Measurements on ThPt2 (I4/mmm) find a resistivity of 8.5 μΩ cm (300 K). ThPt2 (space group I4/mmm, no. 139) was studied in DFT (PBEsol), where its resistivity at 300 K equals 6 μΩ cm.

Experiment gives NbN (phase not stated) a resistivity of 58 μΩ cm. epsilon-NbN (space group P63/mmc) was studied in DFT (PBEsol), where its resistivity at 300 K equals 17 μΩ cm.

Within DFT (r2SCAN), ScTe (scandium monotelluride) (space group P63/mmc, no. 194) is found to have a resistivity at 300 K of 82 μΩ cm.

Within DFT (PBEsol), Zr4C3O (space group Pm-3m) is found to have a resistivity at 300 K of 19 μΩ cm.

Within DFT (PBEsol), Ti7C (space group P3m1, no. 156) is found to have a resistivity at 300 K of 73 μΩ cm.

LiPdCdIn (space group F-43m) was studied in DFT (r2SCAN), where its resistivity at 300 K equals 6 μΩ cm.

LaNiAsH (space group P4/nmm) was studied in DFT (r2SCAN), where its resistivity at 300 K equals 117 μΩ cm.

Within DFT (r2SCAN), antiperovskite SrPt3P is found to have a resistivity at 300 K of 179 μΩ cm.

Within DFT (r2SCAN), BaNi2P2 (space group I4/mmm, no. 139) is found to have a resistivity at 300 K of 33 μΩ cm.

Zr4TlC3 (space group R-3m) was studied in DFT (PBEsol), where its resistivity at 300 K equals 20 μΩ cm.

Within DFT (PBEsol), Li2AgSn2 (space group I41/amd) is found to have a resistivity at 300 K of 17 μΩ cm.

SrIrGe2 (space group Cmcm, no. 63) was studied in DFT (r2SCAN), where its resistivity at 300 K equals 38 μΩ cm.

BaAuSn3 (space group I4mm, no. 107) was studied in DFT (PBEsol), where its resistivity at 300 K equals 20 μΩ cm.

Within DFT (PBEsol), NiH (space group Fm-3m) is found to have a resistivity at 300 K of 4 μΩ cm.

Within DFT (PBEsol), Li2PdGe2 (space group I41/amd, no. 141) is found to have a resistivity at 300 K of 16 μΩ cm.

Within DFT (PBEsol), Li2Ag5In (space group I4/mmm, no. 139) is found to have a resistivity at 300 K of 6 μΩ cm.